Calculated properties

We ran HSE on HfScMn₄Al₈ intermetallic (P4/mmm) and found that its density of states within about 0.4 eV of the Fermi level is 0.355 states/eV per atom, its spin polarisation near the Fermi level is -16.96 % and its largest spin moment on one atom is 3.514 μB.
When barium strontium tin sulfide (Ba₃SrSnS₅) (Cm) is calculated with GGA-PBEsol, the formation energy is -1.78 eV/atom.
We ran HSE on the (010) surface of IrSi (P21/c) (6.8 Å film) and found that its work function is 4.86 eV. As measured, IrSi (Pnma) has a work function of 5.08 eV (photoemission in UHV).
When a Cu-for-Ag substitution in Ca₂AgAl₇ intermetallic (P4̄m2) (1 in 4) is calculated with HSE, the substitution energy is 0.05 eV.
When a (001) film of RhSb (about 10 Å thick, with Bi for the outermost Sb) is calculated with TM, the density of states within about 0.2 eV of the Fermi level is 0.390 states/eV per atom.
When the (101) surface of CaCl2 (P42/mnm) (3.5 Å film) is calculated with vdW-DF, the surface energy is 0.43 J/m2.
We ran r²SCAN on the neutral Rh self-interstitial in zirconium rhodium arsenide (ZrRhAs) (F4̄3m) (24-atom cell) and found that its largest shift of a host atom is 0.071 Å.
We ran HSE12s+SOC on a (001)-oriented slab of thorium carbide (ThC) (about 8 Å thick, with Nb for the outermost Th) and found that its theoretical band gap is 0.00 eV.
We ran PBEsol+DMFT on titanium vanadium manganese sulfide (TiVMn₂S₈) (P1̄) and found that its largest lasting moment of a d shell in the paramagnet is 2.934 μB and its largest instantaneous moment of a d shell is 3.204 μB.
We ran r²SCAN on copper iridium sulfide (CuIrS₂) (P2₁/m) and found that its shear modulus (Hill average) is 32.67 GPa, its Young's modulus (Hill average) is 89.32 GPa, its Poisson's ratio (Hill average) is 0.367, its longitudinal speed of sound in a polycrystal is 4.641 km/s, its transverse speed of sound in a polycrystal is 2.126 km/s and its elastic Debye temperature is 270.3 K.
We ran HSE06+D3 on an atomically thin sheet of Bi₄Sb₂Se₄Te₅ (Cm) (2 layers) and found that its theoretical smallest direct gap is 0.915 eV.
When scandium rhodium germanide (ScRhGe) (P6̄2m) is calculated with GGA-PBEsol, the formation energy is -1.04 eV/atom.
We ran vdW-DF2 on CeCuOS (P4/nmm) and found that its magnetic moment is 0.25 μB/atom.
When a neutral Ge-on-Te antisite in PdGeTe (P213) (24-atom cell) is calculated with rev-vdW-DF2, the density of states within about 0.4 eV of the Fermi level is 0.374 states/eV per atom.
When a P-for-S substitution (next to 1 Hf and 2 Sn) in hafnium niobium tin sulfide (Hf₂NbSnS₈) (P2/m) (1 in 16) is calculated with HISS, the density of states within about 0.4 eV of the Fermi level is 0.111 states/eV per atom.
We ran HSE on the (100) surface of Au₉Sn intermetallic (C2/m) (18.6 Å film) (remark: doubtful: it includes the strain energy of another functional's geometry) and found that its surface energy is 0.95 J/m2.
When HgGeTe (P3m1) is calculated with r²SCAN+rVV10, the density of states within about 0.4 eV of the Fermi level is 0.234 states/eV per atom.
We ran GGA-PBEsol on a Sc-for-Y substitution in yttrium iridium gallium silicide (YIr₂GaSi) (P4/nmm) (1 in 8) and found that its density of states within about 0.4 eV of the Fermi level is 0.428 states/eV per atom.
When the (101̄0) surface of PdSn intermetallic (P6₃/mmc) (7.1 Å film) is calculated with N12, the density of states within about 0.2 eV of the Fermi level is 0.477 states/eV per atom.
We ran LDA on Cl substituting for Te in CuAlSTe (Cc) (1 in 8) and found that its theoretical widest gap near the Fermi level is 0.930 eV and its theoretical gap between filled and empty levels is 0.000 eV.
We ran r²SCAN on the (001) surface of yttrium gallium fluoride (YGaF₆) (Fm3̄m) (12.2 Å film) and found that its surface energy is 0.74 J/m2.
We ran HSE on LaAuAl (Imm2) and found that its density of states within about 0.4 eV of the Fermi level is 0.466 states/eV per atom.
We ran GGA-PBEsol on an O-for-F substitution (site 1 of 6) in palladium silver fluoride (PdAgF₆) (P1̄) (1 in 36) and found that its substitution energy is 1.92 eV.
We ran BEEF-vdW on the (110) surface of Ba₂Mg₃Pt₂ intermetallic (C2/m) (8.0 Å film) and found that its density of states within about 0.2 eV of the Fermi level is 0.494 states/eV per atom.
When CoPt3Cu2 (Pmm2) is calculated with GGA-PBEsol, the bulk modulus is 226 GPa.
We ran HSE on a neutral Al vacancy (site 3 of 3) in AgAl6 (R-3m) (28-atom cell, Ag-rich) (remark: doubtful: it includes the strain energy of another functional's geometry) and found that its formation energy is 0.83 eV.
We ran HSE on the (100) surface of B₂GaP₃ (Imm2) (6.7 Å film) and found that its ionization potential is 5.94 eV.
We ran SevenNet-0+D3(BJ) (machine-learned potential) on Bi₄Sb₂SeTe₈ (Cm) and found that its shear modulus (Hill average) is 12.03 GPa, its Young's modulus (Hill average) is 32.84 GPa and its Poisson's ratio (Hill average) is 0.365.
We ran PBEsol+DMFT on Re substituting for Ge in Mn2CoGe (F-43m) (1 in 8) and found that its largest lasting moment of a d shell in the paramagnet is 3.387 μB and its largest instantaneous moment of a d shell is 3.575 μB.
When Pd₂ZnIn intermetallic (Fm3̄m) is calculated with M06-SX, the density of states within about 0.4 eV of the Fermi level is 0.238 states/eV per atom.
When GeSbSe (C2/m) is calculated with GGA-PBEsol, the theoretical band gap is 0.00 eV.
When Nb₅Mn intermetallic (P4/mmm) is calculated with MACE-MPA-0 (machine-learned potential), the formation energy is -0.03 eV/atom.